{"formula": "AgHgAsS3", "sg": "Cc", "case": "neutral sulfur vacancy (next to 2 Ag, 1 As and 1 Hg), 36-site supercell", "xc": "PBEsol", "theoretical widest band gap in the vicinity of the Fermi level [eV]": 0.867, "theoretical occupied-unoccupied gap [eV]": 0.867, "experiment": "undoped AgHgAsS3 (Cc): optical gap 1.9 eV (at an unstated temperature)"}
{"formula": "HfZrSi2O8", "sg": "I-4", "case": "neutral silicon vacancy (site 2 of 2), 24-site supercell", "xc": "HSE06", "theoretical widest band gap in the vicinity of the Fermi level [eV]": 3.290, "theoretical occupied-unoccupied gap [eV]": 2.620, "net spin magnetic moment per cell [Bohr magnetons]": 4, "largest on-site spin moment [Bohr magnetons]": 0.693}
{"formula": "MoSeTe", "sg": "P-6m2", "xc": "HSE03", "theoretical widest band gap in the vicinity of the Fermi level [eV]": 0.609, "theoretical occupied-unoccupied gap [eV]": 0.609}
{"formula": "Li2CdZnF6", "sg": "R3", "case": "sodium substituting for lithium (3-fold site), on 1 of 8 sublattice sites", "xc": "HSE06@PBE", "theoretical widest band gap in the vicinity of the Fermi level [eV]": 6.205, "theoretical occupied-unoccupied gap [eV]": 6.205}
{"formula": "In5GaAlN7", "sg": "Cm", "xc": "r2SCAN+D3(BJ)-ATM", "theoretical widest band gap in the vicinity of the Fermi level [eV]": 0.216, "theoretical occupied-unoccupied gap [eV]": 0.216}
{"formula": "half-Heusler TaFeSb", "xc": "LAK", "theoretical widest band gap in the vicinity of the Fermi level [eV]": 1.252, "theoretical occupied-unoccupied gap [eV]": 1.252, "experiment": "band gap 0.53 eV (room-temperature FTIR reflectance)"}
{"formula": "CdZnS2", "sg": "P3m1", "case": "nitrogen substituting for sulfur (next to 3 Cd and 1 Zn), 5.56% N substitution", "xc": "PBE", "remark": "doubtful", "theoretical widest band gap in the vicinity of the Fermi level [eV]": 1.204}
{"formula": "Ti3N2O3", "sg": "Cm", "xc": "PW91", "theoretical widest band gap in the vicinity of the Fermi level [eV]": 1.615, "theoretical occupied-unoccupied gap [eV]": 1.615}
{"formula": "tin carbide", "sg": "P3m1", "case": "gallium substituting for tin (site 1 of 5), on 1 of 15 sublattice sites", "xc": "HSEsol", "theoretical widest band gap in the vicinity of the Fermi level [eV]": 1.667, "theoretical occupied-unoccupied gap [eV]": 0.000}
{"formula": "LiGaSiO4", "sg": "C2/m", "case": "neutral lithium vacancy, 28-site supercell", "xc": "PBEsol", "theoretical widest band gap in the vicinity of the Fermi level [eV]": 3.528, "theoretical occupied-unoccupied gap [eV]": 0.000}
{"formula": "Zn2SeTe", "sg": "P-4m2", "xc": "PBE", "theoretical widest band gap in the vicinity of the Fermi level [eV]": 1.028, "theoretical occupied-unoccupied gap [eV]": 1.028, "experiment": "ZnSe0.5Te0.5 (alloy, F-43m): band gap 2.3 eV"}
{"formula": "W2SSe3", "sg": "Pmn21", "case": "Sb substituting for Se (site 1 of 3), 8.33% Sb", "xc": "optB88-vdW", "theoretical widest band gap in the vicinity of the Fermi level [eV]": 0.929, "theoretical occupied-unoccupied gap [eV]": 0.000}
{"formula": "InGaAs2", "sg": "P3m1", "case": "neutral indium-on-gallium antisite, 36-site supercell", "xc": "HSE06", "theoretical widest band gap in the vicinity of the Fermi level [eV]": 0.610, "theoretical occupied-unoccupied gap [eV]": 0.610, "experiment": "undoped Ga0.5In0.5As (alloy, F-43m): band gap 0.81 eV"}
{"formula": "MgZnSn2O6", "sg": "R3", "xc": "HSE06@PBE", "theoretical widest band gap in the vicinity of the Fermi level [eV]": 3.493, "theoretical occupied-unoccupied gap [eV]": 3.493}
{"formula": "boron nitride", "case": "silicon substituting for boron in a sheet, 25% Si substitution", "xc": "LDA", "remark": "doubtful", "theoretical widest band gap in the vicinity of the Fermi level [eV]": 1.363}
{"formula": "HfPtSi", "sg": "F-43m", "case": "neutral Si interstitial, 24-atom cell", "xc": "PBE0@PBE", "theoretical widest band gap in the vicinity of the Fermi level [eV]": 0.936, "theoretical occupied-unoccupied gap [eV]": 0.936}
{"formula": "LiNbO3-type lithium tantalate", "xc": "HSE06@PBE", "theoretical widest band gap in the vicinity of the Fermi level [eV]": 5.674, "theoretical occupied-unoccupied gap [eV]": 5.674, "experiment": "band gap 4.7 eV"}
{"formula": "ScGa3Al2N6", "sg": "P3m1", "xc": "PW91", "theoretical widest band gap in the vicinity of the Fermi level [eV]": 2.746, "theoretical occupied-unoccupied gap [eV]": 2.746}
{"formula": "alpha-PbO", "sg": "P4/nmm", "xc": "PBE0@PBE", "theoretical widest band gap in the vicinity of the Fermi level [eV]": 2.709, "theoretical occupied-unoccupied gap [eV]": 2.709, "experiment": "band gap 1.9 eV (litharge (α, tetragonal))"}
{"formula": "6H-SiC", "sg": "P63mc", "xc": "PBE+D3(BJ)", "theoretical widest band gap in the vicinity of the Fermi level [eV]": 2.027, "theoretical occupied-unoccupied gap [eV]": 2.027, "experiment": "band gap 3.03 eV (6H)"}
{"formula": "ilmenite-type ZnGeO3", "sg": "R-3", "case": "Si substituting for Ge, 1 in 8", "xc": "HSE06@PBE", "theoretical widest band gap in the vicinity of the Fermi level [eV]": 4.051, "theoretical occupied-unoccupied gap [eV]": 4.051}
{"formula": "SnSiO4", "sg": "I-4", "xc": "PBEsol", "theoretical widest band gap in the vicinity of the Fermi level [eV]": 3.284, "theoretical occupied-unoccupied gap [eV]": 3.284}
{"formula": "SiGe", "sg": "Imm2", "case": "arsenic substituting for germanium (site 1 of 5), 10% As substitution", "xc": "vdW-DF-C09", "theoretical widest band gap in the vicinity of the Fermi level [eV]": 0.372, "theoretical occupied-unoccupied gap [eV]": 0.000, "experiment": "Si0.5Ge0.5 (alloy, amorphous): optical gap 1.43 eV (film, hydrogenated a-Si,Ge:H, about 50 at.% Ge, magnetron sputtered, Tauc plot)"}
{"formula": "Zr2Sn2S7Se", "sg": "Cm", "case": "neutral zirconium vacancy (next to 5 S and 1 Se), 24-site supercell", "xc": "HSE06@PBE", "theoretical widest band gap in the vicinity of the Fermi level [eV]": 1.454, "theoretical occupied-unoccupied gap [eV]": 1.454}
{"formula": "AlGaMgO4", "sg": "R3m", "case": "N substituting for O (next to 1 Ga and 3 Mg), 6.25% N", "xc": "LDA", "theoretical widest band gap in the vicinity of the Fermi level [eV]": 1.837, "theoretical occupied-unoccupied gap [eV]": 0.000}
{"formula": "CdHgCa2S4", "sg": "P3m1", "xc": "PBE0@PBE", "theoretical widest band gap in the vicinity of the Fermi level [eV]": 2.414, "theoretical occupied-unoccupied gap [eV]": 2.414}
{"formula": "MoWS4", "case": "2D form", "xc": "PBE", "theoretical widest band gap in the vicinity of the Fermi level [eV]": 1.829, "theoretical occupied-unoccupied gap [eV]": 1.829}
{"formula": "WSSe", "sg": "P3m1", "case": "As substituting for Se (site 2 of 4), 8.33% As", "xc": "PBE+D3(BJ)", "theoretical widest band gap in the vicinity of the Fermi level [eV]": 0.408, "theoretical occupied-unoccupied gap [eV]": 0.000, "experiment": "WSSe (P3m1): optical gap 1.9 eV (film, 1 layer, 0 K, photoluminescence)"}
{"formula": "GaAlO3", "sg": "Cm", "case": "neutral gallium vacancy (6-fold site), 30-site supercell", "xc": "PBEsol0", "theoretical widest band gap in the vicinity of the Fermi level [eV]": 3.332, "theoretical occupied-unoccupied gap [eV]": 1.372, "net spin magnetic moment per cell [Bohr magnetons]": 3, "largest on-site spin moment [Bohr magnetons]": 0.678, "experiment": "GaAlO3 (alloy, R-3c): band gap 6.45 eV (film, XPS energy-loss onset)"}
{"formula": "LaYCl6", "sg": "P-6", "xc": "AM05", "theoretical widest band gap in the vicinity of the Fermi level [eV]": 3.957, "theoretical occupied-unoccupied gap [eV]": 3.957}
{"formula": "Be5O4S", "sg": "R3m", "xc": "PBE0@PBE", "theoretical widest band gap in the vicinity of the Fermi level [eV]": 2.503, "theoretical occupied-unoccupied gap [eV]": 2.503}
{"formula": "In2Al2P3As", "sg": "Pmm2", "case": "cadmium substituting for aluminum (next to 4 P), on 1 of 8 sublattice sites", "xc": "PBE", "theoretical widest band gap in the vicinity of the Fermi level [eV]": 1.141, "theoretical occupied-unoccupied gap [eV]": 0.000}